C16H6Cl2N4 [P21/c], pressurized to 4 GPa by rVV10 => mean atomic volume 9.5 Å^3/atom [experiment: C16H6Cl2N4 (P21/c) at ambient pressure: volume = 11.69 Å³/atom (296 K, diffraction)]
C14H18Au2Cl4N2 [C2/m], biaxial ε_∥ = +0.75%, (001) plane by DD-RSH-CAM => theoretical band-gap energy 4.00 eV
ZnPb4S2Se3 [R-3m] by GGA-PBEsol => lowest zone-centre optic mode frequency (negative when imaginary) 35.34 cm-1
Al3Ga2InAs6 [P3m1] by HSE06 => ΔH_f -0.52 eV/atom